formula  space group  case  functional  remark  result  measured
ErTi<sub>3</sub>N<sub>4</sub>  P6<sub>3</sub>/mmc  -  MACE-MPA-0 (machine-learned potential)  -  G<sub>VRH</sub> 156.6 GPa; Hill-averaged Young's modulus 384.6 GPa; elastic stiffness coefficient c<sub>11</sub> 427.5 GPa; elastic stiffness coefficient c<sub>12</sub> 121.3 GPa; elastic stiffness coefficient c<sub>13</sub> 140.9 GPa; elastic stiffness coefficient c<sub>33</sub> 463.0 GPa  -
GeSi12C  R3m  -  SCAN+rVV10  -  mean density of states in a window of roughly ±0.4 eV centred on E<sub>F</sub> 0.041 states/eV per atom  -
Ti<sub>4</sub>ZnRh  P4/nmm  at a pressure of 8 GPa  GGA-PBEsol  -  mean density of states in a window of roughly ±0.4 eV centred on E<sub>F</sub> 0.697 states/eV per atom  -
B2 PdIn  -  -  HSE06 hybrid DFT  -  bulk elastic modulus 128 GPa  -
In<sub>6</sub>Ga<sub>2</sub>N  Fm-3m  -  mTASK  doubtful  mean density of states in a window of roughly ±0.2 eV centred on E<sub>F</sub> 0.238 states/eV per atom  -
W<sub>3</sub>NbAl<sub>2</sub>N<sub>2</sub>  P3m1  -  PET-MAD-S 1.6 (machine-learned potential)  without LO-TO splitting  highest optical phonon frequency at Γ 627 cm⁻¹  -
Cu8Ge  I4/mmm  -1% biaxial strain in the (001) plane  r2SCAN meta-GGA  -  average volume per atom 12 A^3/atom  -
Y<sub>2</sub>Co<sub>5</sub>P<sub>2</sub>  P4/mmm  -  optB86b-vdW  -  mean density of states in a window of roughly ±0.2 eV centred on E<sub>F</sub> 0.613 states/eV per atom; spin polarization near the Fermi level -25.94 %; maximum atom-resolved spin moment 0.425 μ_B  -
C<sub>2</sub>H<sub>4</sub>P<sub>4</sub>  Cc  at a pressure of 1.5 GPa  rVV10  without LO-TO splitting  highest optical phonon frequency at Γ 3014 cm⁻¹  -
FePdSe4  C2/m  spins parallel  rev-vdW-DF2  -  unit cell dimension a 11.89 Å; lattice parameter b 3.577 Å; c-axis length 6.373 Å; mass density 6.915 g/cc; mean nearest-neighbour distance 2.418 Å  -
C<sub>10</sub>H<sub>10</sub>Br<sub>4</sub>N<sub>2</sub>Pt  C2/m  +1.5% [001]/[010] shear strain  RS-DDH+SOC  -  computed lowest direct bandgap 2.368 eV  -
K2In  P6/mmm  -  rMS-RPBEl  -  average volume per atom 45 A^3/atom  -
KBa<sub>2</sub>BiO<sub>5</sub>  Immm  -  LAK  -  average volume per atom 19 A^3/atom  -
calcium metavanadate  C2/m  -1.2% (001) biaxial strain  r2SCAN meta-GGA  -  unit cell dimension a 9.995 Å; lattice parameter b 3.598 Å; c-axis length 7.209 Å; mass density 3.133 g/cc; mean nearest-neighbour distance 1.778 Å; shortest V nearest-neighbour distance 1.632 Å  CaV2O6 (C2/m): a = 10.063, b = 3.674, c = 7.04 Å (powder, synchrotron X-ray diffraction, on the paper's own axes)
InGa3PSb3  P3m1  -  SevenNet-0 (machine-learned potential)  -  softest optical mode frequency at q = 0 (negative if unstable) 31.40 cm⁻¹  -
MnRhNiAl  Pmmm  -  r2SCAN meta-GGA  -  average volume per atom 13 A^3/atom  -
FePt<sub>2</sub>Zn  P4/mmm  +2.4% (001) biaxial strain  DFT-LDA  doubtful  MAE per atom (> 0 for easy axis) -0.071 meV/atom; magnetocrystalline anisotropy energy density (positive for an easy axis) -0.841 MJ/m³  -
Co<sub>3</sub>Zn<sub>4</sub>  R-3m  lattice parameters set to Ir<sub>3</sub>Zn<sub>4</sub> values  HISS  -  computed energy gap 0.0 eV  -
FeNiAs  P-62m  120° magnetic order  WC  doubtful  ΔE vs. the FM-start solution -23.11 meV per Fe atom  -
L10 TiRh  -  uniaxial [001] strain of -1.5%  r2SCAN meta-GGA  doubtful: the average over energy may be far from the value at the Fermi level itself, and can even change the other way  mean density of states in a window of roughly ±0.2 eV centred on E<sub>F</sub> 1.211 states/eV per atom  -
Nb5Ge3  I4/mcm  +0.5% biaxial strain in the (100) plane  PET-MAD-S 1.6 (machine-learned potential)  -  total energy per atom referenced to zero strain 0.914 meV/atom; mean in-plane normal stress in the tension-positive convention 1.750 GPa  -
H-phase Ti<sub>2</sub>AlN  -  +0.75% (11-20) biaxial strain  r2SCAN meta-GGA  -  unit cell dimension a 2.995 Å; c-axis length 13.71 Å; mass density 4.285 g/cc; mean nearest-neighbour distance 2.271 Å; shortest Al nearest-neighbour distance 2.838 Å; longest Al bond length in the first coordination shell 2.995 Å  unstrained Ti2AlN (211 MAX phase, P63/mmc): density 4.25 g/cm³; unstrained Ti2AlN (MAX phase, P63/mmc): a = 2.98, c = 13.61 Å
BiF3  Cmcm  -  evGW@r2SCAN  -  computed energy gap 7.9 eV  -
Rh4LiGaGe2  P4/mmm  -  SCAN  -  mean density of states in a window of roughly ±0.2 eV centred on E<sub>F</sub> 0.406 states/eV per atom  -